Calculated properties

At the DFT-PBEsol level, zincblende BP in F4̄3m, no. 216 (uniaxial strain ∥ [111]: +1%) shows a shear modulus (Hill average) of 161.4 GPa, a Young's modulus (Hill average) of 364.8 GPa, an energy relative to the unstrained cell of 1.436 meV/atom, a uniaxial stress, positive in tension of 4.022 GPa and a Poisson's ratio (Hill average) of 0.130. In experiments on unstrained BP (F-43m), the shear modulus is 157 GPa (polycrystal, derived from nanoindentation modulus and X-ray bulk modulus), the Young's modulus is 362 GPa (polycrystal, nanoindentation) and the Poisson's ratio is 0.19. At the DFT (r2SCAN) level, In₂Au in Fm3̄m, no. 225 (biaxially strained by +1.6% in the (001) plane) shows a resistivity at 300 K of 8.3 μΩ cm. Experiment gives unstrained In2Au (Fm-3m) a resistivity of 6.3 μΩ cm (273 K).